- CaCd2As2 (P-3m1): PET-MAD-S 1.6 (machine-learned potential) volume 24.2 Å³ per atom; vs lab value: volume = 23.99 Å³/atom (diffraction)
- Cd2Mg6S5Se3 (P3m1), +3% biaxial strain in the (0001) plane: DFT (PBEsol) volume 25.1 Å³ per atom
- Tl2Ba2CuO6 (Cmce), -2.4% biaxial strain in the (001) plane: PBE+D3 volume 16.1 Å³ per atom; vs lab value: unstrained Tl2Ba2CuO6 (Cmce): volume = 15.87 Å³/atom (diffraction)
- InAlPAs (R3m), -1.5% biaxial strain in the (0001) plane: DFT-LDA volume 23.1 Å³ per atom
- W2Sn2S5Te3 (P3m1): r²SCAN+D3(BJ) volume 22.8 Å³ per atom
- InAlP2 (indium aluminum phosphide) (P3m1): MS2 volume 22.9 Å³ per atom
- ZnSn5Se6 (zinc tin selenide) (Cmm2): DFT (r2SCAN) volume 28.0 Å³ per atom
- ZrRu3Si2Ge2 (Pm): DFT (r2SCAN) volume 15.9 Å³ per atom